MoCrAlC (molybdenum chromium aluminum carbide) in P6₃mc, No. 186 by MACE-MPA-0 (machine-learned potential) (remark: without LO-TO splitting) → highest optical phonon frequency at Γ 492 cm-1
MoSi2-type Au₂Al by MACE-MPA-0 (machine-learned potential) (remark: without LO-TO splitting) → highest optical phonon frequency at Γ 173 cm-1
LuTlSe₂ (lutetium thallium selenide) in R-3m, No. 166, in the unit cell of ScTlSe₂ by DFT (PBEsol) (remark: without LO-TO splitting) → highest optical phonon frequency at Γ 178 cm-1
hexagonal GaN, -1.5% isotropic strain within the (11-20) plane by PET-MAD-S 1.6 (machine-learned potential) (remark: without LO-TO splitting) → highest optical phonon frequency at Γ 706 cm-1; vs experiment: unstrained GaN (P63mc): highest zone-centre phonon 692 cm⁻¹ (300 K, inelastic x-ray scattering)
CdTiP₂ (cadmium titanium phosphide) in R3m, No. 160 by PET-OMAD-S (machine-learned potential) (remark: without LO-TO splitting) → highest optical phonon frequency at Γ 401 cm-1
cubic Cs3AlF6 in Fm-3m, +1% uniaxial strain along [110] by r2SCAN meta-GGA (remark: without LO-TO splitting) → highest optical phonon frequency at Γ 566 cm-1
HfTiN2 in P-6m2 by PET-OMAD-S (machine-learned potential) (remark: without LO-TO splitting) → highest optical phonon frequency at Γ 680 cm-1
ZrTe₂ (zirconium telluride), free-standing 2D crystal, in the unit cell of TiTe₂ by MACE-MPA-0 (machine-learned potential) (remark: without LO-TO splitting) → highest optical phonon frequency at Γ 219 cm-1
CuSe (copper selenide) in F-43m, No. 216, in the unit cell of CuS by PET-MAD-S 1.6 (machine-learned potential) (remark: without LO-TO splitting) → highest optical phonon frequency at Γ 290 cm-1; vs experiment: unstrained CuSe (hexagonal CuSe, P63/mmc): highest zone-centre phonon 262 cm⁻¹ (powder, micro-Raman spectroscopy)
TiSi (titanium silicide) in Cmmm, No. 65, -1.6% isotropic strain within the (010) plane by DFT (PBE) (remark: without LO-TO splitting) → highest optical phonon frequency at Γ 369 cm-1
CuH (copper hydride) in P6₃mc, No. 186 by DFT-LDA (remark: without LO-TO splitting) → highest optical phonon frequency at Γ 1235 cm-1
B2 RuTi in Pm-3m, No. 221, -2.4% [110] uniaxial strain by DFT (PBE) (remark: without LO-TO splitting) → highest optical phonon frequency at Γ 234 cm-1
zinc-blende Si₀.₅Ge₀.₅ by CHGNet 0.3.0 (machine-learned potential) (remark: without LO-TO splitting) → highest optical phonon frequency at Γ 238 cm-1; vs experiment: Si0.5Ge0.5 (diamond-type random alloy, Fd-3m): highest zone-centre phonon 490 cm⁻¹ (film, 300 K, Raman scattering)
marcasite-type FeSe₂ in Pnnm, No. 58, +3% [001] uniaxial strain by MACE-MPA-0 (machine-learned potential) (remark: without LO-TO splitting) → highest optical phonon frequency at Γ 238 cm-1
ordered Sc₀.₈Al₀.₂N in R-3m, No. 166 by MACE-MPA-0+D3(BJ) (machine-learned potential) (remark: without LO-TO splitting) → highest optical phonon frequency at Γ 688 cm-1
HfMn6Sn4Ge2 in P6/mmm by PET-OMat-S (machine-learned potential) (remark: without LO-TO splitting) → highest optical phonon frequency at Γ 297 cm-1